Calculated properties

r²SCAN+rVV10 predicts that Cu2CdGeTe2Se2 (Fmm2, orthorhombic) has an elastic stiffness constant C11 of 97.3 GPa, an elastic stiffness constant C12 of 31.9 GPa, an elastic stiffness constant C13 of 50.9 GPa, an elastic stiffness constant C22 of 101 GPa, an elastic stiffness constant C23 of 48.9 GPa and an elastic stiffness constant C33 of 74.9 GPa.
r2SCAN meta-GGA gives La2RhIr3Si4 (P-4m2, tetragonal) an interband ε_2 averaged over 800–2500 nm of 22.
r²SCAN+rVV10 predicts that Cs2KAu3As2 (R-3m, rhombohedral) has a modulus of the potassium nuclear quadrupole coupling e²Qq/h of 2.09 MHz, a highest pure quadrupole resonance frequency of potassium of 1.04 MHz, an electric field gradient V_zz at As of -1.70 ×10²¹ V/m², an EFG asymmetry (As) of 0.00, a modulus of the arsenic nuclear quadrupole coupling e²Qq/h of 12.8 MHz and a highest pure quadrupole resonance frequency of arsenic of 6.38 MHz.
r²SCAN+rVV10 predicts that KLuTe2 (P63/mmc, hexagonal) has a conduction-band effective mass parallel to the ab plane of 0.41 m_e and an effective mass of electrons along the crystallographic c axis of 0.67 m_e.
r2SCAN meta-GGA predicts that Rb3MoH7 (Fmm2, orthorhombic) has an electric field gradient V_zz at Mo of 8.15 ×10²¹ V/m², an EFG asymmetry (Mo) of 0.09, a modulus of the molybdenum nuclear quadrupole coupling e²Qq/h of 4.34 MHz and a highest pure quadrupole resonance frequency of molybdenum of 1.30 MHz.
r²SCAN+rVV10 predicts that C9H7BN10 (P-1) has a mean atomic volume of 11 Å³/atom.
r²SCAN+rVV10 gives NiPd3Te8 (C2/m, monoclinic) a Te 5p orbital occupancy per atom of 4.1 and an E_F-referenced center of mass of the occupied Te 5p partial DOS of -3.54 eV.
r2SCAN meta-GGA predicts that K3AmO4 (P2/c, monoclinic) has a mean net atomic charge of K from Bader analysis of 0.82 e, a mean net atomic charge of Am from Bader analysis of 2.35 e and a mean net atomic charge of O from Bader analysis of -1.21 e.
r2SCAN meta-GGA predicts that NbMnP (P21/m, monoclinic) has a bulk resistivity times mean free path along the axis where the product is largest of 39.7 ×10⁻¹⁶ Ω m² and a spin polarisation of the current of -10 %.
r²SCAN+rVV10 gives the 119Sn Mössbauer spectrum of Sn2Se3 (Pnma, orthorhombic) an average Mössbauer isomer shift (IS) referenced to CaSnO3 or SnO2 of 2.40 mm/s.
r²SCAN+rVV10 predicts that gamma-GeTe has a K_0 of 28 GPa. As measured, GeTe (R3m) has a bulk modulus of 36.7 GPa (resonant ultrasound spectroscopy at room temperature).
r²SCAN+rVV10 gives Cs2Ca3Cl8 (C2/m, monoclinic) a conduction-band density-of-states effective mass of 0.52 m_e, an effective density of states at the conduction band edge at 300 K of 9.4e+18 per cm³, an energy separation to the next conduction band of 0.56 eV, a hole effective mass m_h* of 8.3 m_e, a hole density-of-states effective mass of 9.6 m_e and an effective density of states in the valence band at 300 K of 7.5e+20 per cm³.
r²SCAN+rVV10 gives KPdNpSe3 (Cmcm, orthorhombic) an absolute value of the spin moment μ_S at the Pd site (SOC included) of 0.17 μ_B and an absolute value of the spin moment μ_S at the Np site (SOC included) of 2.86 μ_B.
r2SCAN meta-GGA gives Sc6SiS4 (Cmcm, orthorhombic) a spectral position of the reflectivity minimum of 530 nm and a reflectivity at the dip of 36 %.
r2SCAN meta-GGA gives Mg2In (P-62m) an elastic stiffness constant C11 of 61.5 GPa, an elastic stiffness constant C12 of 43.2 GPa, an elastic stiffness constant C13 of 39.0 GPa, an elastic stiffness constant C33 of 52.0 GPa and an elastic stiffness constant C44 of 13.5 GPa.
r²SCAN+rVV10 gives C8H8O3 (P-1, triclinic) a conduction-band density-of-states effective mass of 5.5 m_e, an effective density of states at the conduction band edge at 300 K of 3.3e+20 per cm³, an energy separation to the next conduction band of 0.10 eV, a hole effective mass m_h* of 3.2 m_e, a hole density-of-states effective mass of 4.5 m_e and an effective density of states in the valence band at 300 K of 2.4e+20 per cm³.
r2SCAN meta-GGA predicts that Fe2BeP (Fm-3m, cubic) has a ⟨V_Bader⟩(Fe) of 11.0 Å^3, a ⟨V_Bader⟩(Be) of 1.8 Å^3 and a ⟨V_Bader⟩(P) of 12.3 Å^3.
r2SCAN meta-GGA gives LaY2Ga6 (P6/mmm, hexagonal) a ⟨V_Bader⟩(La) of 22.9 Å^3, a ⟨V_Bader⟩(Y) of 17.6 Å^3 and a ⟨V_Bader⟩(Ga) of 23.2 Å^3.
r2SCAN meta-GGA predicts that FeCoSb4 (P2/m) has a mean net atomic charge of Fe from Bader analysis of 0.02 e, a mean net atomic charge of Co from Bader analysis of -0.11 e and a mean net atomic charge of Sb from Bader analysis of 0.02 e.
r2SCAN meta-GGA gives Ta3Ru (Immm, orthorhombic) a Ta 5d orbital occupancy per atom of 4.0, an E_F-referenced center of mass of the occupied Ta 5d partial DOS of -2.51 eV, a Ru 4d orbital occupancy per atom of 7.2 and an E_F-referenced center of mass of the occupied Ru 4d partial DOS of -3.29 eV.
r2SCAN meta-GGA gives Sb4O5Br2 (P21/c, monoclinic) a Br 4p orbital occupancy per atom of 5.5 and an occupied Br 4p band center relative to the valence band maximum of -1.64 eV.
r²SCAN+rVV10 predicts that C14H18Cl2N2PdS2 (P21/c) has a computed VBM–CBM gap of 1.8 eV.
r²SCAN+rVV10 predicts that C4H3BrN2O (P21/c, monoclinic) has a mean net atomic charge of C from Bader analysis of 0.76 e, a mean net atomic charge of H from Bader analysis of 0.28 e, a mean net atomic charge of O from Bader analysis of -1.25 e, a mean net atomic charge of N from Bader analysis of -1.31 e and a mean net atomic charge of Br from Bader analysis of 0.00 e.
r2SCAN meta-GGA predicts that La4FeZn (C2/c, monoclinic) has a Fe atomic magnetic moment μ(Fe) of 2.37 μ_B and a Zn atomic magnetic moment μ(Zn) of 0.08 μ_B.
r2SCAN meta-GGA gives Ho2Co7B3 (P6/mmm, hexagonal) a mean atomic volume of 11 Å³/atom.
r²SCAN+U+rVV10 gives Rb2CrBr6 (Fm-3m) a heat of formation of -1.3 eV atom⁻¹.
r2SCAN meta-GGA gives Mn3Ge (Pm-3n, cubic) an elastic stiffness constant C11 of 198 GPa, an elastic stiffness constant C12 of 19.1 GPa and an elastic stiffness constant C44 of 50.9 GPa.
r2SCAN meta-GGA gives BaCuP (I41md, tetragonal) an E_hull of 52 meV/atom, a cohesive energy of 3.94 eV atom⁻¹ and a density of 5.54 g/cm^3.
r2SCAN meta-GGA predicts that ScGeSi (Cmcm, orthorhombic) has a Si 3p orbital occupancy per atom of 2.9 and an E_F-referenced center of mass of the occupied Si 3p partial DOS of -3.30 eV.
r2SCAN meta-GGA gives YScGa2 (Amm2, orthorhombic) a hyperbolic window width of 0.00 eV and an interband ε_2 averaged over 800–2500 nm of 24.
r²SCAN+rVV10 gives CsPd2Te3 (P-3m1, trigonal) a computed min. direct gap (incl. SOC) of 0.55 eV.
r²SCAN+rVV10 gives YAuBi2 (P4/nmm) an Y 4d orbital occupancy per atom of 2.2, an E_F-referenced center of mass of the occupied Y 4d partial DOS of -2.68 eV, an Au 5d orbital occupancy per atom of 9.7, an E_F-referenced center of mass of the occupied Au 5d partial DOS of -4.87 eV, a Bi 6s orbital occupancy per atom of 1.8 and an E_F-referenced center of mass of the occupied Bi 6s partial DOS of -11.15 eV.